We ran PBE on Cl5Cs2IPbSn [Pmmm] (remark: doubtful: the cell and its end members may not have kept one structure) and found that its mixing energy relative to Cs2PbSnCl6 and Cs2PbSnI6 in the P4/mmm structure is 26.58 meV/atom. We ran PBEsol on a (0001)-oriented corundum-type O3Ti2 surface [R-3c] (4.6 Å slab) and found that its surface energy σ is 1.3 J m-2. When Al5GaAs6 [P31m] is calculated with GFN1-xTB (tight binding), the G_VRH is 28.59 GPa, the Young's modulus (Voigt–Reuss–Hill average) is 74.86 GPa and the mixing energy relative to GaAs and AlAs in the P63mc structure is -15.99 meV/atom. We ran PBE on F substituting for O in HfZrCO [R3m] (1 in 7) and found that its electronic density of states near the Fermi level (within about 0.4 eV) is 0.309 states/eV per atom. We ran PW91 on a (110)-oriented B1 CZr surface (9.9 Å slab) and found that its electronic density of states near the Fermi level (within about 0.2 eV) is 0.326 states/eV per atom. In the lab, I2NbO (C2) shows an optical gap of 1.74 eV (nanostructure, 100 nm, optical absorption). We ran LDA on a nanosheet of I2NbO [C2] (thickness of 2 layers) (remark: doubtful) and found that its calculated energy gap is 0.5 eV. When the point defect As_Se (site 3 of 3) in a sheet of SSe3Sn3Te2 (doped with 16.7% arsenic) is calculated with r2SCAN, the vertical distance between the top and bottom atoms is 3.527 Å, the average distance from the dopant site to its 3 nearest neighbors is 2.693 Å and the ΔA_atom/A_atom is -1.894 %. When the point defect Ga_Zn in zinc aluminum oxide (ZnAl2O4) [I4_1/amd] (1/4 substitution) is calculated with PW91 (remark: doubtful), the net μ_spin per cell is 0.208 Bohr magnetons and the largest local magnetic moment (spin contribution) is 0.075 Bohr magnetons. We ran PBE on a (11-20)-oriented ordered Zr0.25Ti0.75N surface [R-3m] (6.1 Å slab) and found that its calculated energy gap is 0.0 eV. We ran r2SCAN on the point defect Zn_Al in AlBN2 [P-4m2] (1/8 substitution) and found that its largest local magnetic moment (spin contribution) is 0.129 Bohr magnetons. We ran SCAN on the neutral point defect Pb_Se in ordered PbS0.5Se0.5 [P4/nmm] (32-atom host supercell) and found that its largest local magnetic moment (spin contribution) is 0.000 Bohr magnetons. When WS2 (P63/mmc) is measured, the band gap is 1.4 eV (layered van der Waals crystal, 300 K, ionic liquid-gated ambipolar transistor transfer curves). When tungsten sulfide (WS2) [P6_3/mmc] is calculated with HSE06, the calculated energy gap is 1.4 eV. When Cd2SeTe2Zn [Imm2] is calculated with LDA (remark: doubtful: it includes the strain energy of another functional's geometry), the ΔHf is -0.4 eV atom⁻¹. When a nanosheet of 3R-CS2Ta2 (thickness of 2 layers) is calculated with PBE, the work function is 5.5 eV. When the point defect N_O (next to 1 Sb) in BiCs2O4Sb [C2] (doped with 6.25% nitrogen) is calculated with rSCAN, the net μ_spin per cell is 1 Bohr magnetons and the largest local magnetic moment (spin contribution) is 0.354 Bohr magnetons. We ran optB88-vdW on WMo3Se4S2Te2 [Pm] and found that its harmonic average of the effective mass of holes over crystal directions is 1.424 m_0 and its mixing energy relative to WMo3Se6Te2 and WMo3S6Te2 in the Pm structure is -0.364 meV/atom. When rubidium vanadium sulfide (Rb4VS4) [P-43m] is calculated with r2SCAN, the largest local magnetic moment (spin contribution) is 1.074 Bohr magnetons. When a neutral As-on-In antisite in BiInAsSb [R3m] (28-atom cell, from the pure elements) is calculated with PBE (remark: doubtful: it includes the strain energy of another functional's geometry), the formation energy is -0.3 eV. When a (11-20)-oriented CuPt-ordered Ga0.5Al0.5As surface (6.1 Å slab) is calculated with LDA (remark: doubtful: it includes the strain energy of another functional's geometry), the surface energy σ is 0.9 J m-2. We ran LDA on ordered Na2Mg0.5Cd0.5Cl4 [P2/m] and found that its conduction-band effective mass is 0.44 m_0. When a nanosheet of MoO3-II [P2_1/m] (1L nanosheet) is calculated with rev-vdW-DF2, the conduction-band effective mass is 0.60 m_0. We ran HSE06@PBE on the neutral point defect Va_Te (next to 6 Sb) in a sheet of GeSb2Te4 (28-atom host supercell) (remark: doubtful: the step to a band edge, which was taken from another method's bands, may not hold here) and found that its electron affinity is 4.4 eV. Experimentally, HgS (F-43m) has an optical gap of 0.54 eV (film, absorption edge from transmission and reflection). We ran PBEsol on a (110)-oriented beta-HgS surface [F-43m] (8.3 Å slab) and found that its calculated energy gap is 0.7 eV. We ran optB86b-vdW on C3GeSi3Sn [P3m1] and found that its electronic density of states near the Fermi level (within about 0.4 eV) is 0.161 states/eV per atom. We ran r²SCAN+D3(BJ) on the (0001) surface of Cu3Sn [P63/mmc] (10.8 Å film) (remark: doubtful: it includes the strain energy of another functional's geometry) and found that its surface energy σ is 1.5 J m-2. When a film with its surfaces parallel to the (001) planes of titanium silicide (TiSi2) (approximately 7 Å thick, with Ni on the outermost Si sites) is calculated with PBE, the electronic density of states near the Fermi level (within about 0.2 eV) is 1.074 states/eV per atom. We ran PBEsol on CNNb2 [Pmmn] and found that its lattice parameter a is 3.126 Å, its lattice parameter b is 4.397 Å, its unit-cell edge length c is 6.274 Å, its ρ_calc is 8.157 g/cm³, its average nearest-neighbor distance ⟨dNN⟩ is 2.183 Å and its closest atom–atom distance is 2.176 Å. When a (001)-oriented pyrite-type AuSb2 surface (13.3 Å slab) is calculated with PBEsol, the work function is 4.5 eV. When the (100) surface of Ga5As2Sb3 [Imm2] (6.3 Å film) is calculated with WC, the electron affinity is 4.5 eV. When ordered Ga0.5Sc0.25In0.25N [Pmmm] is calculated with RPBE, the electronic density of states near the Fermi level (within about 0.4 eV) is 0.059 states/eV per atom. Experimentally, Ni (Fm-3m) has an ordered moment of 0.6 μB (for Ni, reduced to saturation at 0 K). When hcp Ni is calculated with LDA, the electronic density of states near the Fermi level (within about 0.2 eV) is 1.947 states/eV per atom, the ⟨vF⟩ is 2.174 10⁵ m/s, the degree of spin polarisation around EF is -80.85 % and the largest local magnetic moment (spin contribution) is 0.570 Bohr magnetons. When a neutral Mo vacancy (next to 1 Ge and 9 Si) in Mo3GeSi5 [Fmm2] (27-atom cell, from the pure elements) is calculated with LDA (remark: doubtful: it includes the strain energy of another functional's geometry), the formation energy is 3.9 eV.